{"formula": "MnSe₂", "sg": "R-3m", "xc": "r2SCAN+rVV10", "magnetic moment [μB per atom]": 1.0, "expt.": "MnSe2 (P-3m1): saturation moment per atom 1.3 μB (monolayer, film, approximate, MBE-grown on GaSe-seeded GaAs)"}
{"formula": "MnV₅O₁₂", "sg": "C2", "xc": "r2SCAN", "magnetic moment [μB per atom]": 0.4}
{"formula": "EuPdP", "sg": "P6₃/mmc", "xc": "r2SCAN", "magnetic moment [μB per atom]": 2.2}
{"formula": "GdTaO4", "sg": "P2/c", "xc": "r2SCAN", "magnetic moment [μB per atom]": 0.0, "expt.": "GdTaO4 (C2/c): saturation moment per atom 1.147 μB (powder, saturating magnetisation at 2 K and 9 T)"}
{"formula": "double perovskite Ca₂FeSbO₆", "xc": "r2SCAN+U", "magnetic moment [μB per atom]": 0.0}
{"formula": "CuPtF₆", "sg": "P-1", "xc": "r2SCAN", "magnetic moment [μB per atom]": 0.1}
{"formula": "AgSeS₂O₈", "sg": "C2/m", "xc": "r2SCAN+rVV10", "magnetic moment [μB per atom]": 0.0}
{"formula": "TlCu₂TeCl₈", "sg": "P-1", "xc": "r2SCAN+rVV10", "magnetic moment [μB per atom]": 0.1}
{"formula": "Cu₂ZnO₄", "sg": "Fd-3m", "xc": "r2SCAN", "magnetic moment [μB per atom]": 0.6}
{"formula": "V₄CP₂", "sg": "P-62m", "xc": "r2SCAN", "magnetic moment [μB per atom]": 0.0}
{"formula": "CrICl2", "sg": "C2/m", "xc": "r2SCAN+U+rVV10", "magnetic moment [μB per atom]": 0.0}
{"formula": "La₁₄MgIn", "sg": "P4/mmm", "xc": "r2SCAN", "magnetic moment [μB per atom]": 0.0}
{"formula": "Lu₆IrO₁₂", "sg": "R-3", "xc": "r2SCAN", "magnetic moment [μB per atom]": 0.0}
{"formula": "V6O11", "sg": "P-1", "xc": "r2SCAN", "magnetic moment [μB per atom]": 0.5}
{"formula": "Ca2NiN2", "sg": "I4/mmm", "xc": "r2SCAN", "magnetic moment [μB per atom]": 0.0}
{"formula": "Ba₂EuReO₆", "sg": "Fm-3m", "xc": "r2SCAN", "magnetic moment [μB per atom]": 0.8}
{"formula": "GdH₂", "sg": "Fm-3m", "xc": "r2SCAN", "magnetic moment [μB per atom]": 0.0}
{"formula": "Ta₃Te₄", "sg": "C2/m", "xc": "r2SCAN", "magnetic moment [μB per atom]": 0.0}
{"formula": "Ti₅Te", "sg": "Cmmm", "xc": "r2SCAN", "magnetic moment [μB per atom]": 0.0}
{"formula": "VO(OH)₂", "sg": "C2/c", "xc": "r2SCAN+U+rVV10", "magnetic moment [μB per atom]": 0.2}
{"formula": "VTeS", "sg": "R-3m", "xc": "r2SCAN+rVV10", "magnetic moment [μB per atom]": 0.0}
{"formula": "HfFeP", "sg": "Pnma", "xc": "r2SCAN", "magnetic moment [μB per atom]": 0.0}
{"formula": "Sr2Ti2O5", "sg": "C2/m", "xc": "r2SCAN+U", "magnetic moment [μB per atom]": 0.0}
{"formula": "Ba₂Cu₂CrF₁₂", "sg": "P-1", "xc": "r2SCAN", "magnetic moment [μB per atom]": 0.0}